First-principles data

Calculations on Rb2GeSbS4I (P21) with Meep, on r²SCAN+rVV10 with the gap of HSE06 yield a wire-grid extinction ratio at 193 nm of 38.6 dB and a wire-grid transmittance at 193 nm of 27 %. Calculations on the (112) surface of Li5CuBi2 (P-4m2) with DFT-r2SCAN yield a surface energy of 0.48 J/m². Calculations on Hf2(CN2)F6 (Cmmm) (start: r²SCAN) with G0W0@r²SCAN yield a least direct gap by G0W0 from r2SCAN of 6.41 eV and an excess of the least direct gap over the band gap by G0W0 from r2SCAN of 0.00 eV. Calculations on CaP4 (P2_1/c) with DFT-r2SCAN yield a shear modulus of 26 GPa and a Young's modulus of 67 GPa. Calculations on KZnGa3P4 (R3m) with DFT-PBEsol yield a formation energy of -0.39 eV per atom. Calculations on CaCuTeF (P4/nmm) with DFT-r2SCAN yield a magnetic moment of 0.00 μB per atom. Calculations on K2YHf2O2N3 (R-3m) with DFT-r2SCAN yield a density of 6.80 g/cm³, an energy above competing phases of 24 meV/atom and a cohesive energy of 6.01 eV/atom. With DFT-r2SCAN, we obtain for Au2Be3 (Cmcm) a bulk modulus of 149 GPa. Calculations on Pt2WO4 (C2/c) with DFT-r2SCAN yield a resistivity at 300 K of a square wire 8 nm wide in r2SCAN of 13.5 μΩ cm. Calculations on the (11-21) surface of BaPt3Zn2 (P6/mmm) with DFT-r2SCAN yield a work function of 3.67 eV. Calculations on tetragonal TlInTe2 (I4/mcm) (temperature: 600, bands: hse06, carriers: electrons, doping: 19) with r²SCAN's bands fitted to HSE06's (with spin-orbit coupling) yield a band gap of the bands used, in HSE06 with spin-orbit coupling of 0.84 eV. Calculations on Fe3Al2Si3 (P-1) with DFT-HSE06 yield a computed band gap of 1.00 eV. As measured, Fe3Al2Si3 (P-1) has a band gap of 0.18 eV (polycrystal, Arrhenius plot of resistivity).